DFT results

| Compound | Symmetry | System | Functional | Volume [Å³/atom] | expt. |
|---|---|---|---|---|---|
| MnPdNi₂ | Pmmm | - | PET-OMat-S (machine-learned potential) | 13 | - |
| ScAlN2 | C2 | - | PET-OMAD-S (machine-learned potential) | 10 | - |
| CsCl-type TlI | Pm-3m | - | PBEsol | 35 | volume 36.99 Å³/atom (diffraction) |
| ZrTi₅N₆ | C2/m | - | PBE | 10 | - |
| BSbO₄ | I4₁/amd | - | PBEsol | 9 | - |
| SnC | R3m | - | PBE | 16 | - |
| aluminium orthovanadate (AlVO₄) | P4̄2₁m | at 12 GPa | MACE-MPA-0 (machine-learned potential) | 9 | - |
| HfSnO₄ | R3̄m | - | SevenNet-0 (machine-learned potential) | 11 | - |